r2SCAN meta-GGA run on KLi₂BN₂ (I4/mmm, No. 139) finished: Tr(κ_L)/3 at room temperature = 4.831 W/m·K, 300 K lattice thermal conductivity (LTC) transverse to the c axis = 5.280 W/m·K, Tr(κ_L)/3 at room temperature with zero isotopic mass variance = 4.876 W/m·K
r2SCAN meta-GGA run on Zn₃CdS₄ (P6₃mc, No. 186) finished: Tr(κ_L)/3 at room temperature = 14.45 W/m·K, 300 K lattice thermal conductivity (LTC) transverse to the c axis = 13.99 W/m·K, lattice thermal conductivity κ_L along c at room temperature = 15.37 W/m·K, Tr(κ_L)/3 at room temperature with zero isotopic mass variance = 15.18 W/m·K
PET-OMat-S (machine-learned potential) run on hexagonal chromium disilicide, 5 GPa finished: Tr(κ_L)/3 at room temperature = 23.34 W/m·K, 300 K lattice thermal conductivity (LTC) transverse to the c axis = 21.76 W/m·K, lattice thermal conductivity κ_L along c at room temperature = 26.49 W/m·K, Tr(κ_L)/3 at room temperature with zero isotopic mass variance = 24.39 W/m·K [experiment: CrSi2 (P6222) at ambient pressure: thermal conductivity 10.6 W/(m K) (293 K), thermal conductivity 10.5 W/(m K) (single crystal, in the basal plane, 300 K, less the electrons' part), thermal conductivity 14.5 W/(m K) (single crystal, along c, 300 K, less the electrons' part)]
PET-OMAD-S (machine-learned potential) run on CdSiP2 (I-42d), at 1 GPa finished: Tr(κ_L)/3 at room temperature = 10.43 W/m·K, 300 K lattice thermal conductivity (LTC) transverse to the c axis = 10.72 W/m·K, lattice thermal conductivity κ_L along c at room temperature = 9.848 W/m·K, Tr(κ_L)/3 at room temperature with zero isotopic mass variance = 10.73 W/m·K [experiment: CdSiP2 (I-42d) at ambient pressure: thermal conductivity 13.6 W/(m K) (295 K); CdSiP2 (chalcopyrite, I-42d) at ambient pressure: thermal conductivity 13.6 W/(m K) (single crystal)]
PET-OMat-S+D3(BJ) (machine-learned potential) run on ceria (CeO2) (Fm-3m) finished: Tr(κ_L)/3 at room temperature = 14.84 W/m·K, Tr(κ_L)/3 at room temperature with zero isotopic mass variance = 14.86 W/m·K [experiment: thermal conductivity 11.5 W/(m K) (ceramic, 310.9 K, bulk density 6.20 g/cm3)]
PET-OMat-S (machine-learned potential) run on Sr₂CaMg₆Sb₆ (P-31m, No. 162) finished: Tr(κ_L)/3 at room temperature = 3.764 W/m·K, 300 K lattice thermal conductivity (LTC) transverse to the c axis = 3.793 W/m·K, lattice thermal conductivity κ_L along c at room temperature = 3.704 W/m·K, Tr(κ_L)/3 at room temperature with zero isotopic mass variance = 3.798 W/m·K
PET-OMAD-S (machine-learned potential) run on Ge₂Si (I-4m2, No. 119) finished: Tr(κ_L)/3 at room temperature = 43.03 W/m·K, 300 K lattice thermal conductivity (LTC) transverse to the c axis = 47.80 W/m·K, lattice thermal conductivity κ_L along c at room temperature = 33.50 W/m·K, Tr(κ_L)/3 at room temperature with zero isotopic mass variance = 48.30 W/m·K
r2SCAN meta-GGA run on lithium niobite (R3m, No. 160) finished: Tr(κ_L)/3 at room temperature = 22.34 W/m·K, 300 K lattice thermal conductivity (LTC) transverse to the c axis = 30.00 W/m·K, lattice thermal conductivity κ_L along c at room temperature = 7.042 W/m·K, Tr(κ_L)/3 at room temperature with zero isotopic mass variance = 22.61 W/m·K
PET-MAD-S 1.6 (machine-learned potential) run on fluorite-type SrCl2 (Fm-3m) finished: Tr(κ_L)/3 at room temperature = 2.627 W/m·K, Tr(κ_L)/3 at room temperature with zero isotopic mass variance = 2.644 W/m·K [experiment: thermal conductivity 2.2074 W/(m K) (ceramic, 299.01 K, hot pressed with 3 vol% TiO2, corrected for TiO2 and radiation, radial heat flow)]
r2SCAN meta-GGA run on B₃As₂N (Cmc2₁, No. 36) finished: Tr(κ_L)/3 at room temperature = 90.81 W/m·K, Tr(κ_L)/3 at room temperature with zero isotopic mass variance = 91.62 W/m·K
r2SCAN meta-GGA run on GaAl₄As₄Sb (I-4m2, No. 119) finished: Tr(κ_L)/3 at room temperature = 35.85 W/m·K, 300 K lattice thermal conductivity (LTC) transverse to the c axis = 41.96 W/m·K, Tr(κ_L)/3 at room temperature with zero isotopic mass variance = 36.45 W/m·K
PET-MAD-S 1.6 (machine-learned potential) run on Ga₂S₂Te (I4₁md, No. 109) finished: Tr(κ_L)/3 at room temperature = 5.031 W/m·K, 300 K lattice thermal conductivity (LTC) transverse to the c axis = 4.816 W/m·K, lattice thermal conductivity κ_L along c at room temperature = 5.460 W/m·K, Tr(κ_L)/3 at room temperature with zero isotopic mass variance = 5.128 W/m·K
PET-OMAD-S (machine-learned potential) run on AlBP2 (P3m1), +1.5% uniaxial strain along [1-100] finished: Tr(κ_L)/3 at room temperature = 52.57 W/m·K, 300 K lattice thermal conductivity (LTC) transverse to the c axis = 55.37 W/m·K, lattice thermal conductivity κ_L along c at room temperature = 46.97 W/m·K, Tr(κ_L)/3 at room temperature with zero isotopic mass variance = 53.27 W/m·K
PET-OMAD-S (machine-learned potential) run on beta-tellurium trioxide finished: Tr(κ_L)/3 at room temperature = 43.61 W/m·K, 300 K lattice thermal conductivity (LTC) transverse to the c axis = 37.66 W/m·K, lattice thermal conductivity κ_L along c at room temperature = 55.50 W/m·K, Tr(κ_L)/3 at room temperature with zero isotopic mass variance = 45.39 W/m·K
PET-OMAD-S (machine-learned potential) run on BSi₂P (I-42d, No. 122), 4 GPa finished: Tr(κ_L)/3 at room temperature = 123.1 W/m·K, 300 K lattice thermal conductivity (LTC) transverse to the c axis = 124.8 W/m·K, lattice thermal conductivity κ_L along c at room temperature = 119.6 W/m·K, Tr(κ_L)/3 at room temperature with zero isotopic mass variance = 131.7 W/m·K
PET-OMAD-S (machine-learned potential) run on Ga3AsSb2 (P-4m2) finished: Tr(κ_L)/3 at room temperature = 15.41 W/m·K, 300 K lattice thermal conductivity (LTC) transverse to the c axis = 16.49 W/m·K, lattice thermal conductivity κ_L along c at room temperature = 13.26 W/m·K, Tr(κ_L)/3 at room temperature with zero isotopic mass variance = 15.66 W/m·K
r2SCAN meta-GGA run on Sn₃Ge₅ (P-43m, No. 215) (remark: metallic, and in good metals electrons carry most of the heat; the lattice part leaves out scattering by electrons, so may be too high) finished: Tr(κ_L)/3 at room temperature = 26.88 W/m·K, Tr(κ_L)/3 at room temperature with zero isotopic mass variance = 29.14 W/m·K
PET-OMat-S+D3(BJ) (machine-learned potential) run on wurtzite aluminum nitride (P6₃mc, No. 186), under +1.5% shear between [0001] and [1-100] finished: Tr(κ_L)/3 at room temperature = 311.5 W/m·K, 300 K lattice thermal conductivity (LTC) transverse to the c axis = 317.6 W/m·K, lattice thermal conductivity κ_L along c at room temperature = 299.5 W/m·K, Tr(κ_L)/3 at room temperature with zero isotopic mass variance = 311.9 W/m·K [experiment: unstrained AlN (P63mc): thermal conductivity 285 W/(m K) (300 K); unstrained AlN (wurtzite, P63mc): thermal conductivity 260 W/(m K), thermal conductivity 180 W/(m K) (ceramic)]
r2SCAN meta-GGA run on Ga2SbBi (I-42d) (remark: doubtful) finished: Tr(κ_L)/3 at room temperature = 14.16 W/m·K, 300 K lattice thermal conductivity (LTC) transverse to the c axis = 14.37 W/m·K, lattice thermal conductivity κ_L along c at room temperature = 13.75 W/m·K, Tr(κ_L)/3 at room temperature with zero isotopic mass variance = 14.35 W/m·K
PET-OMAD-S (machine-learned potential) run on Cd₃S₂Se (Pmn2₁, No. 31) finished: Tr(κ_L)/3 at room temperature = 6.513 W/m·K, Tr(κ_L)/3 at room temperature with zero isotopic mass variance = 6.673 W/m·K
r2SCAN meta-GGA run on barium aluminum niobate (Fm-3m, No. 225) finished: Tr(κ_L)/3 at room temperature = 8.980 W/m·K, Tr(κ_L)/3 at room temperature with zero isotopic mass variance = 9.019 W/m·K
PET-MAD-S 1.6 (machine-learned potential) run on wolframite indium tantalate (P2/c, No. 13) finished: Tr(κ_L)/3 at room temperature = 12.06 W/m·K, Tr(κ_L)/3 at room temperature with zero isotopic mass variance = 12.07 W/m·K
PET-OMat-S (machine-learned potential) run on B4 magnesium selenide, biaxial ε_∥ = +3.6%, (11-20) plane finished: Tr(κ_L)/3 at room temperature = 17.34 W/m·K, 300 K lattice thermal conductivity (LTC) transverse to the c axis = 16.94 W/m·K, lattice thermal conductivity κ_L along c at room temperature = 18.14 W/m·K, Tr(κ_L)/3 at room temperature with zero isotopic mass variance = 18.46 W/m·K
PET-OMAD-S (machine-learned potential) run on CdAlSbTe (R3m) finished: Tr(κ_L)/3 at room temperature = 7.459 W/m·K, 300 K lattice thermal conductivity (LTC) transverse to the c axis = 7.957 W/m·K, lattice thermal conductivity κ_L along c at room temperature = 6.463 W/m·K, Tr(κ_L)/3 at room temperature with zero isotopic mass variance = 7.601 W/m·K
r2SCAN meta-GGA run on LiCaN (Pnma, No. 62) finished: Tr(κ_L)/3 at room temperature = 8.901 W/m·K, Tr(κ_L)/3 at room temperature with zero isotopic mass variance = 9.051 W/m·K
PET-MAD-S 1.6 (machine-learned potential) run on MgZn₂Te₃ (Pmn2₁, No. 31) finished: Tr(κ_L)/3 at room temperature = 13.80 W/m·K, Tr(κ_L)/3 at room temperature with zero isotopic mass variance = 14.30 W/m·K
DFT (PBEsol) run on CdCN2 (R-3m) finished: Tr(κ_L)/3 at room temperature = 6.314 W/m·K, Tr(κ_L)/3 at room temperature with zero isotopic mass variance = 6.365 W/m·K
PET-OMAD-S (machine-learned potential) run on SnGe₅ (P-4m2, No. 115) finished: Tr(κ_L)/3 at room temperature = 12.98 W/m·K, 300 K lattice thermal conductivity (LTC) transverse to the c axis = 14.91 W/m·K, lattice thermal conductivity κ_L along c at room temperature = 9.104 W/m·K, Tr(κ_L)/3 at room temperature with zero isotopic mass variance = 13.80 W/m·K
PET-OMAD-S (machine-learned potential) run on GaAl₂As₂Sb (Imm2, No. 44), biaxial ε_∥ = +2.4%, (010) plane finished: Tr(κ_L)/3 at room temperature = 23.61 W/m·K, Tr(κ_L)/3 at room temperature with zero isotopic mass variance = 23.91 W/m·K
PET-MAD-S 1.6 (machine-learned potential) run on beta-TaNO (P21/c) finished: Tr(κ_L)/3 at room temperature = 22.20 W/m·K, Tr(κ_L)/3 at room temperature with zero isotopic mass variance = 22.21 W/m·K
r2SCAN meta-GGA run on Ga₃SbN₂ (Cmc2₁, No. 36) finished: Tr(κ_L)/3 at room temperature = 19.45 W/m·K, Tr(κ_L)/3 at room temperature with zero isotopic mass variance = 20.07 W/m·K
PET-MAD-S 1.6 (machine-learned potential) run on CdZn3Se4 (P3m1) finished: Tr(κ_L)/3 at room temperature = 7.058 W/m·K, 300 K lattice thermal conductivity (LTC) transverse to the c axis = 7.981 W/m·K, lattice thermal conductivity κ_L along c at room temperature = 5.213 W/m·K, Tr(κ_L)/3 at room temperature with zero isotopic mass variance = 7.330 W/m·K